With optB88-vdW, we obtain for the (001) surface of AuGa6Ru5 [Immm, #71] (6.4-Å-thick slab) (remark: doubtful) an average DOS within approximately ±0.2 eV of the Fermi level of 0.943 states/eV per atom.
With PET-OMAD-S (machine-learned potential), we obtain for LiNa3O5W [P-1, #2] a mean atomic volume of 12 Å³ per atom.
With HSE06 hybrid DFT, we obtain for the (001) surface of O2SnZn [P-1, #2] (13.3-Å-thick slab) an electron affinity χ of 3.4 eV.
With DFT (PBEsol), we obtain for the (311) surface of L12 Ni3Pt (4.3-Å-thick slab) an average DOS within approximately ±0.2 eV of the Fermi level of 1.739 states/eV per atom, a spin polarisation of the electronic states near the Fermi level of -73.79 % and a largest local magnetic moment (spin contribution) of 0.831 μB.
Calculations on the (101) surface of Cu4HfY [P4/mmm, #123] (9.3-Å-thick slab) with DFT (PBEsol) yield an average DOS within approximately ±0.2 eV of the Fermi level of 0.767 states/eV per atom.
Calculations on AgCuSn [F-43m, #216] with DFT (PBEsol) (remark: without LO-TO splitting) yield a highest Γ-point phonon frequency of 189 1/cm.
With HSE06 hybrid DFT, we obtain for V(La)× (site 1 of 2) in Cd2La2O2PSb [P4mm, #99] (pure-element reservoirs, 32-atom supercell) (remark: doubtful: it includes the strain energy of another functional's geometry) an E_form of 7.5 eV.
With r2SCAN meta-GGA, we obtain for HfO8Ti2W [P-4m2, #115] an average DOS within approximately ±0.4 eV of the Fermi level of 0.238 states/eV per atom.
With r2SCAN meta-GGA, we obtain for the (110) surface of CoNbTa [Fmmm, #69] (4.3-Å-thick slab) an average DOS within approximately ±0.2 eV of the Fermi level of 1.187 states/eV per atom.
Calculations on Sb(As) in chalcopyrite As2MgSi (1 of 32 replaced) with HSEsol yield a calculated max. energy gap near EF of 1.721 eV and a calculated E_gap (HOMO-LUMO) of 1.721 eV. In the lab, undoped As2MgSi (I-42d) shows a band gap of 1.83 eV.
With EAM (force field), we obtain for the (10-11) surface of Al4Cu [R-3m, #166] (7.3-Å-thick slab) a surface energy of 1.1 J m⁻².
With r2SCAN meta-GGA, we obtain for the (110) surface of ScZrRuCo [P4mm] (4.5 Å film) a work function Φ of 3.8 eV.
With HSE06 hybrid DFT, we obtain for V(Se)× (site 1 of 6) in ordered W0.25Mo0.75S0.5Se1.5 [Pm, #6] (pure-element reservoirs, 24-atom supercell) (remark: doubtful: it includes the strain energy of another functional's geometry) an E_form of 3.0 eV.
Calculations on the (110) surface of Co3Ru2 [Immm, #71] (8.4-Å-thick slab) with PBEsol+DMFT yield a maximum dynamically screened moment of a d shell in the paramagnetic state of 1.011 μB, a largest equal-time local magnetic moment of any d shell of 1.703 μB and a QP mass enhancement of 2.158.
With r2SCAN meta-GGA, we obtain for Pt substituting for Ir in MoIr3 [P63/mmc] (1 in 18) a substitution energy E_sub of 0.4 eV.
With DFT (PBEsol), we obtain for As(N) (next to 1 Ga, 2 Ge and 1 Zn) in Ga2Ge3N8Zn3 [P-4, #81] (1 of 16 replaced) (remark: doubtful: the cell isn't fully relaxed) a substitution energy E_sub of 2.9 eV.
Calculations on KIrF6 [R-3m] with DFT (PBEsol) yield a Voigt–Reuss–Hill shear modulus of 6.11 GPa, a Hill-averaged Young's modulus of 16.37 GPa, a single-crystal elastic constant C11 of 27.36 GPa, a single-crystal elastic constant C12 of 16.85 GPa, a single-crystal elastic constant C13 of 8.80 GPa and a single-crystal elastic constant C33 of 29.47 GPa.
With PBEsol+D3(BJ), we obtain for As substituting for Se (next to 1 Cd and 3 Mg) in MgCdZnSe3 [P3m1] (1 in 12) (remark: doubtful: it includes the strain energy of another functional's geometry) a substitution energy E_sub of 2.7 eV.
Calculations on the (311) surface of L12 TiPd3 [Pm-3m] (7.0 Å film) with PET-OMat-S (machine-learned potential) yield a surface energy of 1.8 J m⁻².
Calculations on Pt(Ag) (site 1 of 2) in Ag2AuSn [I-4m2, #119] (1 of 16 replaced) with HSE06 hybrid DFT yield an average DOS within approximately ±0.4 eV of the Fermi level of 0.194 states/eV per atom.
With DFT (PBEsol), we obtain for the (110) surface of Pt4Ru5 [I4/mmm, #139] (11.5-Å-thick slab) a surface energy of 2.5 J m⁻².
With r2SCAN meta-GGA, we obtain for Si substituting for Ga in TiNb6Ga [Amm2] (1 in 4) a lattice parameter a of 3.387 Å, a lattice parameter b of 9.060 Å, a c-axis lattice parameter of 9.117 Å, a ⟨dNN⟩ (dopant site, 14-fold coordination) of 3.004 Å and a ΔV_atom/V_atom of -0.351 %.
Calculations on V(As)× (8-fold site) in As3Be4Na [R-3m, #166] (pure-element reservoirs, 32-atom supercell) with HSE06 hybrid DFT (remark: doubtful: it includes the strain energy of another functional's geometry) yield an E_form of 3.3 eV.
Calculations on a (001) thin film of CrHfP (~8 Å thick, outermost Hf replaced by Zr) with HISS yield a calculated Eg of 0.0 eV.